Simulation summary

Sr3V2O8 (space group R-3m, No. 166), +2% biaxial strain in the (10-10) plane
functional: MACE-MPA-0 (machine-learned potential)
V/N: 15.0 A^3/atom
lab value: unstrained Sr3V2O8 (R-3m): volume = 14.10 Å³/atom (diffraction)

Mg2Cd2SSe2Te (space group Amm2, No. 38)
functional: r2SCAN
average electron effective mass: 0.18 m₀

InS (space group Pnnm, No. 58), -1.5% uniaxial strain along [100]
functional: TASK
average electron effective mass: 0.48 m₀
lab value: unstrained InS (orthorhombic, Pnnm): electron mass = 0.4 m_e

BaVSbO6 (space group P312, No. 149)
functional: WC
calculated band gap E_g: 1.61 eV

Nb2Co2GaBi (space group I-42d)
functional: HSE06
remark: doubtful
average electron effective mass: 0.92 m₀

Ti2Co3Al (space group Cmmm, No. 65)
functional: EAM (force field)
V/N: 14.0 A^3/atom

Co2AlSn (space group I4/mmm, No. 139)
functional: PET-OMat-S (machine-learned potential)
polycrystalline shear modulus in the Voigt-Reuss-Hill approximation: 55.01 GPa
E_Hill: 146.5 GPa
maximum phonon frequency at Γ (simulation cell): 316.5 1/cm
total energy minus that of the P4/mmm configuration in which 67% of pairs are unlike: -13.77 meV per atom
ν_H: 0.332
longitudinal wave velocity of the polycrystalline aggregate: 5.221 km s⁻¹

NiCo6Ag (space group P4/mmm, No. 123)
functional: HSE06
remark: doubtful: the cell isn't fully relaxed
V/N: 12.8 A^3/atom

Cs2PdS2 (space group Cmc2_1, No. 36), -3.6% biaxial strain in the (100) plane, other dimensions held
functional: PBEsol
mean in-plane stress (negative in compression): -3.223 GPa

Mo2Co3Ni3 (space group P-6m2, No. 187)
functional: PET-OMat-S (machine-learned potential)
lowest optical phonon frequency at Γ (imaginary shown as negative): 125.9 1/cm

V2Al (space group I4/mmm, No. 139), on the lattice of Nb2Al
functional: r2SCAN
mean NN distance: 2.720 Å
average nearest-neighbor distance at the 10-coordinate V site: 2.851 Å

Sr3N2 (space group C2/m, No. 12), +1.5% uniaxial strain along [100]
functional: r2SCAN
V/N: 21.5 A^3/atom

LaTeSe2O (space group P4/nmm)
functional: HSE06
calculated band gap E_g: 0.00 eV

VMoFe2As4 (space group Pm)
functional: HSE06
mean density of states in a window of roughly ±0.2 eV centred on E_F: 0.276 states/eV per atom
spin polarization ratio near the Fermi energy: 29.96 %
highest spin magnetic moment among all atomic sites: 3.008 μB

CdGeO3 (space group R3c, No. 161), on the lattice of ZnGeO3
functional: r2SCAN
median ħω of optical transitions: 11.09 eV

Mg2PN3 (space group Cmc2_1, No. 36)
functional: revTPSS
calculated band gap E_g: 3.73 eV
lab value: band gap = 5.0 eV (powder, diffuse reflectance)

C3H3BrN2O3 (space group P2_1/m, No. 11)
functional: rVV10
lowest optical phonon frequency at Γ (imaginary shown as negative): 38.77 1/cm

Tl3GaAlSb5 (space group Imm2, No. 44), +1.6% biaxial strain in the (010) plane, other dimensions held
functional: PET-OMat-S (machine-learned potential)
strain energy: 4.481 meV per atom
mean in-plane stress (negative in compression): 1.247 GPa

LiSe8 (space group Cm, No. 8)
functional: rMS-RPBEl
remark: doubtful: the average over energy may be far from the value at the Fermi level itself, and can even change the other way
mean density of states in a window of roughly ±0.2 eV centred on E_F: 0.255 states/eV per atom

TiTa3C3Si (space group R3m, No. 160)
functional: r2SCAN
V/N: 12.3 A^3/atom

Sr2MgH6 (space group P-3m1, No. 164)
functional: HSE06
remark: doubtful
m_h* (harmonic average over directions): 0.846 m₀

Ti2ZrSe2Te4 (space group P3m1, No. 156), -0.8% biaxial strain in the (0001) plane
functional: LDA
mean density of states in a window of roughly ±0.2 eV centred on E_F: 0.789 states/eV per atom

Pt2NiZn (space group I4/mmm, No. 139), spins alternating (110) planes
functional: r2SCAN
net magnetic moment μ: 0.00 μ_B/atom

Hf4Rh4Sb3As (space group P-43m, No. 215), on the lattice of Ti4Rh4Sb3As
functional: r2SCAN
remark: doubtful: two programs disagree under PBEsol
average electron effective mass: 0.86 m₀

MgLa3Ru (space group Pm-3m, No. 221), +1% biaxial strain in the (001) plane
functional: r2SCAN
mean density of states in a window of roughly ±0.2 eV centred on E_F: 0.912 states/eV per atom
strain energy: 1.628 meV per atom
mean in-plane stress (negative in compression): 0.809 GPa

Zr2AlB (space group R-3m, No. 166)
functional: MACE-MPA-0 (machine-learned potential)
lowest optical phonon frequency at Γ (imaginary shown as negative): 134.5 1/cm

B2 PbTe, at 4.5 GPa
functional: HSE06
mean density of states in a window of roughly ±0.2 eV centred on E_F: 0.468 states/eV per atom
⟨v_F⟩: 7.599 10⁵ m/s

Sn3Si2GeN8 (space group Cm), at 10 GPa
functional: r2SCAN
average electron effective mass: 0.30 m₀

CaMnCl4 (space group P2/m, No. 10)
functional: rev-vdW-DF2
ΔH_f: -1.86 eV/atom

BiSbSi2O7 (space group C2)
functional: PBEsol
ΔH_f: -2.07 eV/atom

In2Al3PAs4 (space group Imm2, No. 44)
functional: PBEsol
m_h* (harmonic average over directions): 0.171 m₀

Au2CuAlTe4 (space group P1)
functional: PBEsol
ΔH_f: -0.08 eV/atom